First-principles data

Crystal	Symmetry	Case	Theory	Result	experimental value
Sr2Pd	Pnma, #62	(001) face, film 9.6 angstroms in thickness	GGA-PBEsol	density of states within about 0.4 eV of the Fermi energy 0.634 states/eV per atom	-
Hf2GeAs3	P-4m2, #115	neutral missing Ge atom (VGe), 24-site supercell	GGA-PBEsol	density of states within about 0.4 eV of the Fermi energy 0.305 states/eV per atom	-
NbPt	P4/mmm	neutral H interstitial, 32-atom cell	GGA-PBEsol	density of states within about 0.4 eV of the Fermi energy 0.587 states/eV per atom	-
Cu3Au-type TaIr3	-	-	r2SCAN+SOC	density of states within about 0.4 eV of the Fermi energy 0.378 states/eV per atom	-
Y2Pd3ZnSi4	P-4m2, #115	-	rev-vdW-DF2	density of states within about 0.4 eV of the Fermi energy 0.338 states/eV per atom	-
Y5Zn2Bi	I4/mcm, #140	-	DFT-LDA	density of states within about 0.4 eV of the Fermi energy 1.008 states/eV per atom	-
FeRhNi2	I4/mmm, #139	neutral missing Rh atom (VRh), 36-site supercell	r2SCAN+rVV10	density of states within about 0.4 eV of the Fermi energy 0.639 states/eV per atom; spin polarization around the Fermi energy -44.36 %; total spin magnetic moment of the cell 47.74 Bohr magnetons; largest single-site spin moment (m_max) 3.260 Bohr magnetons	-
Ti5Re3	Pmm2	-	GGA-PBEsol	density of states within about 0.4 eV of the Fermi energy 1.191 states/eV per atom; Voigt–Reuss–Hill shear modulus 81.58 GPa; Young's modulus E in the Hill approximation 213.7 GPa; Poisson's ratio νH in the Hill approximation 0.310; longitudinal wave velocity of the polycrystalline aggregate 5.230 km s⁻¹; speed of sound (shear waves, polycrystal) 2.746 km s⁻¹	-
ScNbPd6	P4/mmm, #123	Au substituting for Pd (AuPd) (next to 4 Nb and 8 Pd), 1 out of 24	GGA-PBEsol	density of states within about 0.4 eV of the Fermi energy 0.563 states/eV per atom	-
Zr10Ga6N	P-31m	-	r²SCAN	density of states within about 0.4 eV of the Fermi energy 0.751 states/eV per atom	-
FePt2Pd2Ni3	P2/m, #10	-	r2SCAN+rVV10	density of states within about 0.4 eV of the Fermi energy 0.762 states/eV per atom; spin polarization around the Fermi energy -57.99 %; largest single-site spin moment (m_max) 3.344 Bohr magnetons	-
U2PN2	P-3m1, #164	Sb substituting for P (SbP), 1 out of 6	r²SCAN	density of states within about 0.4 eV of the Fermi energy 0.855 states/eV per atom; spin polarization around the Fermi energy 85.77 %; total spin magnetic moment of the cell 18 Bohr magnetons; largest single-site spin moment (m_max) 1.569 Bohr magnetons	-
NiCu2Zn3	P-3m1, #164	Pt substituting for Cu (PtCu) (site 3 of 3), 1 out of 12	r²SCAN	density of states within about 0.4 eV of the Fermi energy 0.345 states/eV per atom	-
ScPd2Zn3	P6/mmm, #191	-	r²SCAN	density of states within about 0.4 eV of the Fermi energy 0.523 states/eV per atom	-
WRh3	P63/mmc, #194	-	rev-vdW-DF2	density of states within about 0.4 eV of the Fermi energy 0.698 states/eV per atom	-
Pd2Au5Ag	Pbam, #55	neutral missing Au atom (VAu) (site 2 of 3), 32-site supercell	r²SCAN	density of states within about 0.4 eV of the Fermi energy 0.337 states/eV per atom	-
Y6BiAs2S3	P-1, #2	neutral As-on-S antisite (AsS) (site 1 of 2), 36-site supercell	HSE	density of states within about 0.4 eV of the Fermi energy 0.272 states/eV per atom	-
MnVCrWO8	Cmm2	-	GGA-PBEsol	density of states within about 0.4 eV of the Fermi energy 0.447 states/eV per atom; spin polarization around the Fermi energy 53.51 %; largest single-site spin moment (m_max) 3.657 Bohr magnetons; E_mix (ref. MnCr2WO8 and MnV2WO8, both Cmmm) -4.538 meV atom⁻¹	-
ErIr2Si2	I4/mmm, #139	-	GGA-PBEsol	density of states within about 0.4 eV of the Fermi energy 1.165 states/eV per atom; spin polarization around the Fermi energy -74.33 %; largest single-site spin moment (m_max) 2.548 Bohr magnetons	ordered moment 8.76 μB (for Er, neutron diffraction and Mössbauer study)
V	Im-3m, #229	substitutional Pd atom (Pd_V), 1 out of 32	r²SCAN	density of states within about 0.4 eV of the Fermi energy 1.447 states/eV per atom	-
Sr4PSe2	Cmcm, #63	Te substituting for P (TeP), 1 out of 6	GGA-PBEsol	density of states within about 0.4 eV of the Fermi energy 0.497 states/eV per atom	-
ZrNbCN	P3m1	O substituting for N, 25% O	TPSS	density of states within about 0.4 eV of the Fermi energy 0.313 states/eV per atom	-
ordered Hf0.5Zr0.5STe	-	Bi substituting for Te (BiTe) (next to 2 Hf and 1 Zr) in a sheet, doped with 12.5% bismuth	GGA-PBEsol	density of states within about 0.4 eV of the Fermi energy 0.305 states/eV per atom	-
TiNb2Ge6	C222, #21	-	N12	density of states within about 0.4 eV of the Fermi energy 0.346 states/eV per atom	-